DFT results

Formula, Symmetry, Case, Theory, Remark, Result, observed
tetragonal IrRu2, I4/mmm, -, DFT (LDA), -, computed electronic band gap 0.0 eV, -
monoclinic InGaSTe, Pm, -2% biaxial strain in the (001) plane, DSH, -, computed electronic band gap 1.2 eV, -
tetragonal ScGaAlN3, I4mm, -, DFT-PBEsol, -, compression modulus 224 GPa, -
TiSiO4, I-4, +3% biaxial strain in the (001) plane, QSGW, -, computed electronic band gap 8.8 eV, -
hexagonal Y2NS, P63/mmc, -, DFT-r2SCAN, -, average volume per atom 18 Å³/atom, -
monoclinic Sc2GeSe4, C2/m, -, DFT-PBEsol, -, transverse wave speed c_T in a polycrystalline solid 2.416 km/s; Debye temperature derived from elastic moduli 278.9 K, -
rhombohedral Sr2AsCl, R-3m, -, PET-OMat-S (machine-learned potential), without LO-TO splitting, highest-frequency Γ mode without LO–TO splitting 159 cm⁻¹, -
orthorhombic Sc2InGaN4, Cmmm, +2.4% biaxial strain in the (100) plane, PET-MAD-S 1.6+D3(BJ) (machine-learned potential), -, strain energy per atom 18.00 meV/atom; half-trace of the in-plane stress tensor (compression negative) 10.43 GPa, -
alpha-quartz GeO2, P3121, -, DFT-HSE06, without LO-TO splitting, highest-frequency Γ mode without LO–TO splitting 971 cm⁻¹, highest zone-centre phonon 960 cm⁻¹ (Raman)
trigonal InAu2ZnGa, P3m1, -, DFT-PBEsol, without LO-TO splitting, highest-frequency Γ mode without LO–TO splitting 159 cm⁻¹, -
rhombohedral Mg2CoZn3, R-3m, -, DFT-PBEsol, -, compression modulus 96 GPa, -
orthorhombic BaSi2, Pnma, "-3% uniaxial strain along [010], other dimensions held", DFT-PBEsol, doubtful, static dielectric constant κ 21, -
tetragonal BeCu2Cl4, I-42m, at 4 GPa, PET-OMat-S (machine-learned potential), without LO-TO splitting, highest-frequency Γ mode without LO–TO splitting 555 cm⁻¹, -
rhombohedral YGaCO, R-3m, -, SevenNet-l3i5+D3(BJ) (machine-learned potential), -, lowest Γ-point phonon frequency excluding acoustic modes (imaginary reported as negative) 88.15 cm⁻¹, -
cubic Rh3Ir, Pm-3m, +1.5% uniaxial strain along [001], PET-OMat-S (machine-learned potential), -, strain energy per atom 3.091 meV/atom; σ_uniaxial (tensile > 0) 4.675 GPa, -
C54 RuAl2, -, -0.75% uniaxial strain along [010], DFT-HSE06, -, distance from Al to its farthest first-shell neighbor 2.712 Å; mean strain normal to the load axis 0.125 %, -
La2PtGa, Amm2, -, DFT-PBEsol, -, average volume per atom 25 Å³/atom, -
monoclinic FrInS2, C2/c, -, DFT-PBEsol, -, static dielectric constant κ 9, -
tetragonal CrCu8, I4/mmm, -, DFT-PBEsol, -, compression modulus 159 GPa, -
orthorhombic SrAlGaPo4, I222, -, AK13, -, effective mass of electrons 0.28 m0, -
Pb3CdSSe3, Imm2, -1% biaxial strain in the (001) plane, r²SCAN+rVV10, -, a 4.061 Å; lattice parameter b 8.464 Å; cell parameter along the c axis 12.33 Å; calculated density 7.859 g/cc; mean NN distance 2.769 Å; shortest Pb–X distance (X in the first shell) 2.695 Å, -
V2In, I4/mmm, -, DFT-HSE06, -, lowest Γ-point phonon frequency excluding acoustic modes (imaginary reported as negative) 164.0 cm⁻¹, -
rhombohedral Rb3CrO3F3, R3, on the lattice of Rb3MoO3F3, DFT-HSE06, -, mean NN distance 2.110 Å; average Cr-site bond length (3 nearest neighbors) 1.611 Å, -
tetragonal SrCa2LaRu, P4/mmm, -, PET-OMat-S (machine-learned potential), -, compression modulus 28 GPa, -
SrLuAgS3, Cmcm, -, DFT-PBEsol, -, average volume per atom 21 Å³/atom, -
triclinic ZnCdSn2P3As, P1, -, MACE-MPA-0 (machine-learned potential), -, compression modulus 64 GPa, -
V4Mo, R-3m, at 16 GPa, PET-OMAD-S (machine-learned potential), -, lowest Γ-point phonon frequency excluding acoustic modes (imaginary reported as negative) 189.8 cm⁻¹, -
tetragonal Pd2MgCu3, P4/mmm, on the lattice of Pd2AgCu3, DFT-r2SCAN, -, mean NN distance 2.586 Å; average Mg-site bond length (8 nearest neighbors) 2.649 Å, -
trigonal TaNb5S6, P-31m, +1% biaxial strain in the (0001) plane, DFT-HSE06, -, average volume per atom 15 Å³/atom, -
tetragonal Ca2AuMg, P4/mmm, -, DFT (LDA), -, average volume per atom 24 Å³/atom, -
rhombohedral Ba2GeI6, R-3m, -, optPBE-vdW, -, orientationally averaged effective hole mass (harmonic average) 1.491 m0, -
rhombohedral ScAs3Se6, R3m, -, HSE06+D3(BJ), -, "computed direct gap E_g,dir 1.109 eV", -